HSE run on (010) BeGeN2 surface (space group Pna2_1), slab thickness = 5.9 Å finished: calculated lowest direct bandgap = 3.868 eV [experiment: bulk BeGeN2 (Pmc21): band gap = 4.9 eV (powder, diffuse reflectance)]
DFT-LDA run on InGa4AsSb4 (space group Imm2), (100) surface, 8.7 Å film finished: calculated lowest direct bandgap = 0.759 eV
HSE run on (010) Cs2GeSeTe surface (space group P2_1/m), slab thickness = 4.4 Å finished: calculated lowest direct bandgap = 1.754 eV
HISS+SOC run on ordered Hg0.5Zn0.5S, (100) slab, roughly 10 angstroms thick, using the ordered phase's crystallographic axes, outermost sulfur atoms replaced by selenium finished: calculated lowest direct bandgap = 2.608 eV
HISS+SOC run on CdHg2ZnS4 (space group I-42m) finished: calculated lowest direct bandgap = 1.778 eV
DFT-LDA run on ScTeI (space group P3m1) finished: calculated lowest direct bandgap = 1.614 eV
HISS run on MgBiS2Br (space group C2/m), (100) surface, 12.6 Å film finished: calculated lowest direct bandgap = 2.400 eV
HISS run on (11-20) SrAgBi surface (space group P6_3mc), slab thickness = 4.9 Å finished: calculated lowest direct bandgap = 0.705 eV